First-principles data

KSi₂P₃ (C2/c, #15) (using the r²SCAN-relaxed structure) was studied in r²SCAN0, where its calculated direct band gap equals 2.59 eV.

Within MS2, cubic thallium manganese chloride is found to have a calculated direct band gap of 3.35 eV.

Within AM05, Cs₂Ba₃(P₂O₇)₂ (P2₁2₁2₁, #19) is found to have a calculated direct band gap of 4.97 eV.

Within an optimally tuned hybrid with spin-orbit coupling, wolframite-type zinc tungstate (using the r²SCAN-relaxed structure) is found to have a calculated direct band gap of 4.85 eV.

Within HSEsol, rock salt calcium telluride (Fm3̄m, #225) is found to have a calculated direct band gap of 3.43 eV.

Within HSE06+D3, GdPdBi (F-43m) is found to have a calculated direct band gap of 0.85 eV. In experiments on it, the band gap is 0.07 eV (polycrystal, thermal activation of resistivity above room temperature).

Within HSE06, CsSbSe₂ (P2₁/c, #14) is found to have a calculated direct band gap of 2.15 eV.

Within HSEsol, K2SiO3 (P21/c) is found to have a calculated direct band gap of 5.60 eV.